Formula	Symmetry	Case	Functional	Result	experimental value
monoclinic Ag2HgSnSe3S	Cm, #8	-	HSE06 with spin-orbit coupling	difference between the direct and fundamental band gaps (HSE06+SOC) 0.00 eV; decrease in the HSE06 bandgap on including SOC 0.06 eV	-
tetragonal Nb-Ag compound NbAg	P4/nmm, #129	-	r2SCAN	formation energy per atom 0.26 eV atom⁻¹	-
triclinic AgGa6Br6Cl5	P1, #1	-	rev-vdW-DF2	calculated VBM–CBM gap 1.37 eV	-
MgBe10C4N2	R-3m	-	r²SCANh	calculated smallest direct gap 4.65 eV; density 2.68 g/cm³; formation energy ΔE_cp relative to the most competing phases 10 meV atom⁻¹	-
sulvanite-type Cu3TaS4	P-43m, #215	-	DD-r²SCANH with spin-orbit coupling	calculated VBM–CBM gap 3.20 eV	band gap 2.83 eV (powder, optical spectroscopy)
K16Cd8OTe15	Pmc21	-	r²SCAN+rVV10	density 3.89 g/cm³; formation energy ΔE_cp relative to the most competing phases 31 meV atom⁻¹; crystal binding energy relative to isolated atoms 2.67 eV atom⁻¹	-
monoclinic magnesium aluminum tin nitride MgAl2SnN4	Pc, #7	Li dopant on a Mg site	r²SCAN+rVV10, against HSE06's band edges	acceptor level above the VBM 1.08 eV; deepest defect level measured from the nearest band edge 1.08 eV	-
orthorhombic K3HI2	Pnma, #62	-	r²SCAN+rVV10	bulk modulus K 13 GPa	-